rhombohedral AlLaO₃ | r²SCANh | calculated VBM–CBM gap 5.20 eV; vs measured: band gap = 5.6 eV (perovskite)
monoclinic Li₃BrICl (space group Cc), (100) in-plane biaxial strain of +1.5%, no out-of-plane cell relaxation | GW (G0W0 from r²SCAN) | calculated VBM–CBM gap 6.98 eV
orthorhombic Ta₂O₅ (space group Pmmn), +2% uniaxial deformation along [001] | DFT-HSE06 | calculated VBM–CBM gap 4.11 eV; vs measured: unstrained Ta2O5 (phase not stated): band gap = 4.2 eV (300 K)
orthorhombic In₃TlBr₄ (space group Cmmm) | DFT (LDA) | calculated VBM–CBM gap 1.12 eV
rhombohedral Ga₃Sc₄N₇ (space group R3̄m) | DFT-HSE06 | calculated VBM–CBM gap 1.40 eV
trigonal Nb₂Ta₃TiC₃ (space group P3m1) | DFT-HSE06 | calculated VBM–CBM gap 0.00 eV
Ru3Ir (space group P-6m2) | DFT-HSE06 | calculated VBM–CBM gap 0.00 eV
Cd3HgS2Se2 (space group R3m) | r²SCANh | calculated VBM–CBM gap 1.15 eV
Ru (space group Im-3m) | DFT-r2SCAN | calculated VBM–CBM gap 0.00 eV; vs measured: Ru (P63/mmc): band gap = 0 eV (a metal, no gap)
rhombohedral Sb₃Se₂ (space group R3̄m) | DFT-HSE06 | calculated VBM–CBM gap 0.00 eV
orthorhombic TiSSe (space group Pnma), lattice parameters set to ZrSSe values | DFT-HSE06 | calculated VBM–CBM gap 1.48 eV
rhombohedral Pb₂AsI (space group R3m), lattice parameters set to Ca₂AsI values | DFT-r2SCAN | calculated VBM–CBM gap 0.00 eV
stannite Cu2CdSnSe4 (space group I-42m), +4.5% uniaxial strain along [001], other dimensions held | DFT-HSE06 | calculated VBM–CBM gap 0.64 eV; vs measured: unstrained Cu2CdSnSe4 (tetragonal, I-42m): band gap = 0.96 eV
Ga2AlN3 (space group I-4m2), -1.6% uniaxial strain along [110] | WC | calculated VBM–CBM gap 2.42 eV; vs measured: Ga2AlN3 (alloy, P63mc): band gap = 4.09 eV (film, photoluminescence peak)
rhombohedral Ag₃NO₃S (space group R3c) | AM05 | calculated VBM–CBM gap 1.59 eV
orthorhombic ordered Mg₀.₂₅Hg₀.₇₅S₀.₅Se₀.₅ (space group Fmm2) | DFT-HSE06 | calculated VBM–CBM gap 1.00 eV
orthorhombic PtAuWV (space group Pmmm), lattice parameters set to VWRhPt values | HSE12s | calculated VBM–CBM gap 0.00 eV
monoclinic ThRb₂Cl₄IBr (space group Cm) | DFT-HSE06 | calculated VBM–CBM gap 5.50 eV
trigonal HgYCsF₆ (space group P312), +2% [0001] uniaxial strain, lateral dimensions fixed | DFT-HSE06 | calculated VBM–CBM gap 5.42 eV
Ti4CoCu3 (space group P4mm) | DFT (LDA) | calculated VBM–CBM gap 0.00 eV
MgTe (space group F-43m) | DFT-r2SCAN | calculated VBM–CBM gap 3.10 eV; vs measured: band gap = 3.5 eV (quoted in the Experimental column of Table 1)
NaIrSeS (space group Cm) | DFT-HSE06 | calculated VBM–CBM gap 1.94 eV
rhombohedral Mn₂NiSr (space group R3m) | rev-vdW-DF2+SOC (remark: not the ground state) | calculated VBM–CBM gap 0.00 eV
trigonal RhBaSbO₆ (space group P312) | DFT-r2SCAN | calculated VBM–CBM gap 0.26 eV